Computed values

## Mg2Pb3S3Se2 (Imm2, #44), +2% biaxial strain in the (001) plane, other dimensions held
r²SCAN results
effective mass of electrons: 0.29 m_0

## ZrPd2RuSi4 (Pm)
GGA-PBEsol results
formation energy: -0.59 eV atom⁻¹

## hexagonal U3O8, started as Amm2
PBEsol+SOC results
remark: doubtful: differences from other cells or methods may come from unequal k-meshes, smearings or other settings
largest local magnetic moment (spin contribution): 0.527 Bohr magnetons
largest magnitude of the atomic orbital moment μL: 0.849 Bohr magnetons

## MoSe2 (P-6m2, #187), at 4 GPa
r2SCAN+rVV10 results
effective mass of electrons: 0.52 m_0
expt.: MoSe2 (1H monolayer, P63/mmc): electron mass = 0.8 m_e (monolayer, temperature dependence of Shubnikov-de Haas oscillation amplitude)

## Nb3Ta2Mo2 (R-3m, #166)
r2SCAN+SOC results
cell volume per atom: 17.2 Å^3/atom

## BiInSb2Te6 (Imm2, #44), +3.6% shear strain between [001] and [010]
EV93 results
average DOS within approximately ±0.2 eV of the Fermi level: 0.456 states/eV per atom

## Mn4AgC2As (P-6m2, #187)
r2SCAN+rVV10 results
remark: doubtful
average DOS within approximately ±0.2 eV of the Fermi level: 0.366 states/eV per atom

## Sn3Te (P4/mmm, #123)
rMS-RPBEl results
spectral reflectance at 589 nm: 82.84 %
index of refraction at 589 nm: 1.739
589 nm extinction coefficient: 5.748
index of refraction at 193 nm: 0.843
193 nm extinction coefficient: 2.216

## Ag2HgGeSe4 (Pmn21)
mBJ results
absorption edge at α = 10 μm⁻¹: 2.137 eV
spectral reflectance at 589 nm: 25.74 %
index of refraction at 589 nm: 2.982
589 nm extinction coefficient: 0.454
index of refraction at 193 nm: 2.126
193 nm extinction coefficient: 1.660

## NbV2Se4Te2 (P3m1, #156), on the lattice of NbMo2Se4Te2
rev-vdW-DF2 results
average nearest-neighbor distance ⟨dNN⟩: 2.608 Å
average of the 6 shortest interatomic distances from the V site: 2.512 Å

## TlNbO4 (P2/c, #13), on the lattice of InNbO4
vdW-DF2 results
theoretical band-gap energy: 2.44 eV

## tetragonal rutile VO2, +2.25% shear strain between [110] and [001]
GGA-PBEsol results
average DOS within approximately ±0.2 eV of the Fermi level: 0.505 states/eV per atom
spin polarization near the Fermi level: 83.04 %
largest local magnetic moment (spin contribution): 0.799 Bohr magnetons
energy relative to the unstrained structure: 2.057 meV/atom
shear stress component: 3.027 GPa

## VNi7 (P-6m2, #187)
MEAM (force field) results
modulus of rigidity (Hill average): 84.99 GPa
Young's modulus E in the Hill approximation: 220.7 GPa
elastic stiffness coefficient c11: 303.1 GPa
elastic stiffness coefficient c12: 134.0 GPa
elastic stiffness coefficient c13: 111.0 GPa
elastic stiffness coefficient c33: 325.6 GPa

## LaNiO2 (R-3m, #166), on the lattice of GdNiO2
PBEsol+DMFT results
largest persistent d-electron local moment in the paramagnet: 1.031 Bohr magnetons
largest instantaneous d-shell moment m_inst: 1.182 Bohr magnetons

## ordered Ga0.2Al0.8As (I-4m2, #119)
MACE-MPA-0 (machine-learned potential) results
formation energy: -0.46 eV atom⁻¹

## LiNbIrAl (P-42m, #111), +1.6% biaxial strain in the (100) plane
r²SCAN results
cell volume per atom: 15.0 Å^3/atom

## CeReIn5 (P4/mmm)
MACE-MPA-0 (machine-learned potential) results
bulk modulus: 72 GPa

## Co4PtAl5 (P4/mmm, #123)
optB88-vdW results
remark: doubtful: it includes the strain energy of another functional's geometry
formation energy: -0.65 eV atom⁻¹

## NaLa2O3H (Immm, #71)
HSE results
remark: doubtful: it includes the strain energy of another functional's geometry
formation energy: -2.39 eV atom⁻¹

## Sr2ZrRuO6 (I4/m, #87)
GGA-PBEsol results
magnetic moment per atom: 0.20 Bohr magnetons per atom

## TaNbIr (Fmmm)
GGA-PBEsol results
formation energy: -0.38 eV atom⁻¹

## LuVN2 (P6_3/mmc, #194)
PET-OMAD-S (machine-learned potential) results
lowest Γ-point phonon frequency excluding acoustic modes (imaginary reported as negative): 82.22 cm-1

## C8H4Cl2N2 (C2/c, #15), at 8 GPa
r2SCAN+D3(BJ) results
maximum first-shell C–neighbour separation r_max: 1.420 Å
volume change: -23.31 %

## Sr3GeO (Pnma, #62), +1.5% biaxial strain in the (001) plane, other dimensions held
r²SCAN results
effective mass of electrons: 0.21 m_0